SiTa in P63/mmc; GGA-PBEsol; atomic volume 15.6 Å3/atom
WZrRuN3 in P-6; GGA-PBEsol; atomic volume 11.1 Å3/atom
rock salt ErSb, (111)-plane biaxial strain: -1%; SevenNet-l3i5 (machine-learned potential); atomic volume 28.9 Å3/atom; vs lab value: unstrained ErSb (Fm-3m): volume 28.46 Å³/atom (diffraction)
GeBi2Te4 in R3m; DFT-LDA; atomic volume 31.0 Å3/atom; vs lab value: GeBi2Te4 (R-3m): volume 29.61 Å³/atom (diffraction)
Ga2AlAs3 in Imm2, No. 44, uniaxial strain ε = +1.6% along [010]; GFN1-xTB (tight binding); atomic volume 23.4 Å3/atom
hexagonal close-packed Rh, under 6 GPa pressure; GFN1-xTB (tight binding); atomic volume 14.0 Å3/atom; vs lab value: Rh (Fm-3m) at ambient pressure: volume 13.75 Å³/atom (diffraction)
ferruccite (NaBF4) in Cmcm, No. 63, (001)-plane biaxial strain: +1%; GGA-PBE; atomic volume 12.8 Å3/atom; vs lab value: unstrained NaBF4 (Cmcm): volume 12.11 Å³/atom (diffraction)
WO3 in Pm-3m, +0.75% biaxial strain in the (001) plane; BLYP; atomic volume 14.7 Å3/atom; vs lab value: unstrained WO3 (P21/c): volume 13.22 Å³/atom (diffraction)
BaSrZr2O6 in Amm2, No. 38, (010)-plane biaxial strain: -1.5%; GGA-PBE; atomic volume 14.6 Å3/atom
TeO2 in P42/mnm; MACE-MPA-0 (machine-learned potential); atomic volume 15.0 Å3/atom; vs lab value: volume 14.50 Å³/atom (diffraction)
LuMnHg2 in P4/mmm, No. 123, (100)-plane biaxial strain: +1%; MACE-MPA-0 (machine-learned potential); atomic volume 21.4 Å3/atom
YSc2AlN4 in P2/m, No. 10; PET-OMAD-S (machine-learned potential); atomic volume 11.4 Å3/atom
InGaAlN3 in P3m1, No. 156, uniaxial strain ε = -2.4% along [0001]; MACE-MPA-0 (machine-learned potential); atomic volume 12.4 Å3/atom
Cd4As2Se in P-6m2, No. 187; PET-OMAD-S (machine-learned potential); atomic volume 28.8 Å3/atom
HfTiNbN3 in P-3m1, +1.5% uniaxial strain along [0001]; PET-OMat-S (machine-learned potential); atomic volume 10.8 Å3/atom
Pt6TiSi2 in P-6, -3% biaxial strain in the (0001) plane; r²SCAN; atomic volume 14.8 Å3/atom
Fe3RhN in Pm-3m, No. 221; GGA-PBE (remark: doubtful); atomic volume 11.4 Å3/atom
TiAl5 in P-3m1, No. 164; EAM (force field); atomic volume 17.2 Å3/atom
HgZnS2 in P3m1; Stillinger-Weber (force field); atomic volume 22.3 Å3/atom
NiFe2 in Fm-3m, No. 225; LAK; atomic volume 14.5 Å3/atom
Hf2TiMoSi4 in Pm, +2% biaxial strain in the (001) plane; GGA-PBE; atomic volume 16.2 Å3/atom
PdNi6Al in P4/mmm, -0.8% biaxial strain in the (001) plane; GGA-PBEsol; atomic volume 11.1 Å3/atom
Hg2STe in R-3m, No. 166; GGA-PBEsol; atomic volume 23.6 Å3/atom
2H-SiC in P63mc, -1.5% biaxial strain in the (0001) plane; Vashishta (force field); atomic volume 10.0 Å3/atom; vs lab value: unstrained SiC (P63mc): volume 10.34 Å³/atom (diffraction)
Fe13Mn3 in P4/mmm, No. 123, (001)-plane biaxial strain: -1.5%; MEAM (force field); atomic volume 11.7 Å3/atom
SnSiO4 in Cmmm, No. 65; GGA-PBE; atomic volume 10.2 Å3/atom
Pb8SSe4Te3 in P3m1, No. 156; GGA-PBE; atomic volume 39.6 Å3/atom
ZnFeO2 in P4/mmm, No. 123; GGA-PBEsol; atomic volume 9.9 Å3/atom
SnO2 in C2/c, No. 15; DFT-LDA; atomic volume 15.6 Å3/atom; vs lab value: SnO2 (P42/mnm): volume 11.97 Å³/atom (diffraction)
V4AlTe8 in F-43m, No. 216; SevenNet-l3i5 (machine-learned potential); atomic volume 26.7 Å3/atom
SnGe2Se3 in C2/m, No. 12, under 6 GPa pressure; GGA-PBE; atomic volume 22.3 Å3/atom
Ru3Ga in I4/mmm, No. 139; PET-OMat-S (machine-learned potential); atomic volume 14.0 Å3/atom